DFT results

PET-OMAD-S (machine-learned potential) predicts that CdHgSeTe [#156] (remark: without LO-TO splitting) has a highest Γ-point phonon frequency of 172 cm^-1.
PBEsol gives Zn₃NSb [#221] (remark: without LO-TO splitting) a highest Γ-point phonon frequency of 343 cm^-1.
r2SCAN gives PdAuInSb [#156] (remark: without LO-TO splitting) a highest Γ-point phonon frequency of 175 cm^-1.
PET-OMAD-S (machine-learned potential) gives ordered Mg₀.₅Zn₀.₅Se [#160] (remark: without LO-TO splitting) a highest Γ-point phonon frequency of 289 cm^-1.
PBEsol predicts that ZrSiC₂ [#156] (remark: without LO-TO splitting) has a highest Γ-point phonon frequency of 766 cm^-1.
PBEsol predicts that CaMg₂Bi₂ [#164] (remark: without LO-TO splitting) has a highest Γ-point phonon frequency of 234 cm^-1.
PET-OMAD-S (machine-learned potential) predicts that WC-type NbN (-2% biaxial strain in the (11-20) plane) (remark: without LO-TO splitting) has a highest Γ-point phonon frequency of 575 cm^-1.
PBEsol gives cubic BaF2 [Fm-3m] (remark: without LO-TO splitting) a highest Γ-point phonon frequency of 243 cm^-1. In the lab, it shows a highest zone-centre phonon of 240.9 cm⁻¹ (fluorite, single crystal, 300 K, Raman spectroscopy).
PBEsol gives hexagonal MoP (at 8 GPa) (remark: without LO-TO splitting) a highest Γ-point phonon frequency of 436 cm^-1. In experiments on MoP (P-6m2) at ambient pressure, the highest zone-centre phonon is 409 cm⁻¹ (single crystal, Raman at room temperature).
PET-OMAD-S (machine-learned potential) predicts that NaI [#225] (remark: without LO-TO splitting) has a highest Γ-point phonon frequency of 113 cm^-1. Experimentally, NaI (Fm-3m) has a highest zone-centre phonon of 115 cm⁻¹ (film, far-infrared transmission).
PET-OMAD-S (machine-learned potential) gives hexagonal TaB₂ (at 9 GPa) (remark: without LO-TO splitting) a highest Γ-point phonon frequency of 818 cm^-1.
r2SCAN gives Nb2W2C3 [I4/mmm] (remark: without LO-TO splitting) a highest Γ-point phonon frequency of 703 cm^-1.
LDA predicts that ordered Hg₀.₅Zn₀.₅Se [#156] (remark: without LO-TO splitting) has a highest Γ-point phonon frequency of 217 cm^-1.
MACE-MPA-0 (machine-learned potential) predicts that anti-CdI2-type Ag₂F (+2% uniaxial strain along [1-100]) (remark: without LO-TO splitting) has a highest Γ-point phonon frequency of 242 cm^-1.
r2SCAN predicts that HfZrCAs [#156] (remark: without LO-TO splitting) has a highest Γ-point phonon frequency of 498 cm^-1.
PBEsol predicts that rock-salt MgS [Fm-3m] (+2% biaxial strain in the (001) plane) (remark: without LO-TO splitting) has a highest Γ-point phonon frequency of 274 cm^-1. When unstrained MgS (Fm-3m) is measured, the highest zone-centre phonon is 240 cm⁻¹ (infrared spectroscopy).
PBEsol gives ordered Ge₀.₂₅Si₀.₇₅ [#156] (-1.6% biaxial strain in the (0001) plane) (remark: without LO-TO splitting) a highest Γ-point phonon frequency of 507 cm^-1. When Ge0.25Si0.75 (diamond-type random alloy, Fd-3m) is measured, the highest zone-centre phonon is 502 cm⁻¹ (film, 300 K, Raman scattering).
PET-OMat-S (machine-learned potential) predicts that NbRuRhCu [#99] (remark: without LO-TO splitting) has a highest Γ-point phonon frequency of 220 cm^-1.
r2SCAN gives hexagonal close-packed Y (+1.5% biaxial strain in the (0001) plane) (remark: without LO-TO splitting) a highest Γ-point phonon frequency of 161 cm^-1.
PBEsol predicts that rhombohedral LaAlO₃ [#167] (+0.5% biaxial strain in the (0001) plane) (remark: without LO-TO splitting) has a highest Γ-point phonon frequency of 744 cm^-1.
PBEsol predicts that rock salt SrS (remark: without LO-TO splitting) has a highest Γ-point phonon frequency of 185 cm^-1. Experimentally, it has a zone-centre TO phonon of 194 cm⁻¹ (NaCl type).
PET-OMAD-S (machine-learned potential) gives fluorite-type PtAl₂ (+4.5% biaxial strain in the (110) plane) (remark: without LO-TO splitting) a highest Γ-point phonon frequency of 295 cm^-1.
PBEsol predicts that villiaumite (NaF) (remark: without LO-TO splitting) has a highest Γ-point phonon frequency of 244 cm^-1. In the lab, it shows a highest zone-centre phonon of 250.5 cm⁻¹.
PBEsol predicts that TiLi2Al [Fm-3m] (remark: without LO-TO splitting) has a highest Γ-point phonon frequency of 473 cm^-1.
SevenNet-l3i5 (machine-learned potential) gives Ir₂RhPt [#139] (remark: without LO-TO splitting) a highest Γ-point phonon frequency of 155 cm^-1.
MACE-MPA-0 (machine-learned potential) gives TaRuNiAl [#99] (remark: doubtful: it relaxed to a cell whose proportions differ from the given one's by over 8%; without LO-TO splitting) a highest Γ-point phonon frequency of 332 cm^-1.
PBEsol predicts that Li₂O [#225] (at 9 GPa) (remark: without LO-TO splitting) has a highest Γ-point phonon frequency of 592 cm^-1. In experiments on Li2O (antifluorite, Fm-3m) at ambient pressure, the highest zone-centre phonon is 520 cm⁻¹ (powder, Raman spectroscopy).
PBEsol gives wurtzite MgTe (remark: without LO-TO splitting) a highest Γ-point phonon frequency of 261 cm^-1.
PBEsol predicts that LiAg₂Si [#225] (remark: without LO-TO splitting) has a highest Γ-point phonon frequency of 357 cm^-1.
PET-OMat-S (machine-learned potential) predicts that TaRuRhAl [#99] (remark: without LO-TO splitting) has a highest Γ-point phonon frequency of 329 cm^-1.
PBEsol gives WMoSi [F-43m] (remark: without LO-TO splitting) a highest Γ-point phonon frequency of 270 cm^-1.
PBE gives Ga [Cmce] (remark: without LO-TO splitting) a highest Γ-point phonon frequency of 222 cm^-1. In the lab, Ga (Cmce) shows a highest zone-centre phonon of 246 cm⁻¹ (Raman scattering).